At the r2SCAN level, CaOsSi₂ (No. 11) shows a shear modulus μ of 57 GPa and a modulus of elasticity of 149 GPa.
According to r2SCAN, a (114)-oriented surface of Ta₃W (No. 71) has a surface energy γ of 3.14 J m-2.
At the r2SCAN level, a (101)-oriented surface of W5Si3-type pentavanadium trisilicide shows an E_vac − EF of 4.30 eV.
According to TASK, Li4WO5 (I4) has a calculated VBM–CBM gap of 4.14 eV. Experiment gives Li4WO5 (P-1) an optical gap of 4.12 eV (powder, absorption onset in UV-Vis diffuse reflectance).